Task: estimate the LAK result for Nb₂Mn intermetallic in I4/mmm.
Answer: theoretical Eg 0.00 eV

Task: estimate the DFT (r2SCAN) result for Ru₂FeNiAl₄ intermetallic in P4mm.
Answer: ΔEf -0.58 eV atom⁻¹

Q: What does DFT (r2SCAN) give for Ti₅SnSi₂ (titanium tin silicide) in I4/mcm?
A: The a-axis length is 6.667 Å, the length of lattice vector c is 11.94 Å, the crystal density is 5.185 g cm⁻³ and the mean nearest-neighbour distance is 2.592 Å.

Q: What does r2SCAN0 give for SbGaO2Se in P4mm (+1.5% biaxial strain in the (001) plane)?
A: The theoretical direct gap Eg,dir is 3.409 eV and the median optical excitation energy is 6.586 eV.

Task: estimate the rev-vdW-DF2 result for HgCN₂ in P2₁/c.
Answer: ΔEf 0.44 eV atom⁻¹
In the lab, HgCN2 (phase not stated) shows a formation enthalpy of 276 kJ/mol (298 K).

Q: What does PET-MAD-S 1.6 (machine-learned potential) give for MgAl2O4 in Cmcm (+3.6% biaxial strain in the (001) plane, other dimensions held)?
A: The E_strain is 31.15 meV per atom and the average in-plane stress (tensile positive) is 14.88 GPa.

Q: What does DFT (r2SCAN) give for VFe in Imma (remark: doubtful)?
A: The compression modulus is 155 GPa.
Measurements on VFe (Pm-3m) find a bulk modulus of 176 GPa (ultrasonic pulse-echo).

Q: What does vdW-DF-cx give for monoclinic In₂Ge₂O₇ ((100) biaxial strain, ε = -3.6%)?
A: The theoretical direct gap Eg,dir is 1.717 eV.
Measurements on unstrained In2Ge2O7 (C2/m) find a band gap of 4.43 eV.

Task: estimate the DFT (r2SCAN) result for Sr3Hg2Sn2 in Immm (remark: doubtful: it includes the strain energy of another functional's geometry).
Answer: ΔEf -0.63 eV atom⁻¹

Q: What does DFT (r2SCAN) give for MnFe₃Co₃ intermetallic in Fmm2 ([010] axis strained uniaxially by -1.2%)?
A: The net spin moment is 2.44 μB per atom.

Q: What does DFT (LDA) give for Sn3Ge7 in I-4m2?
A: The electronic density of states near the Fermi level (within about 0.2 eV) is 0.106 states/eV per atom.

Task: estimate the rVV10 result for CH₇P₇O₄ in Pc (at 3 GPa).
Answer: maximum distance from P to its first-shell neighbors 2.295 Å and volume change -13.26 %

Q: What does DFT (r2SCAN) give for Pd₂AuNiSn₄ intermetallic in P-3m1?
A: The compression modulus is 111 GPa.

Task: estimate the HSE06+D3 result for C₈H₄As₂ in P2₁/c (at 4 GPa).
Answer: maximum distance from H to its first-shell neighbors 1.081 Å and volume change -24.71 %

Task: estimate the revPBE0 result for PS₃F in Pc.
Answer: theoretical direct gap Eg,dir 4.222 eV

Q: What does PBEsol+DMFT give for CoSn₄ intermetallic in Ccce?
A: The largest paramagnetic-state d-shell local moment at long times is 0.090 μ_B, the largest instantaneous d-shell magnetic moment is 1.353 μ_B and the quasiparticle mass renormalisation is 1.141.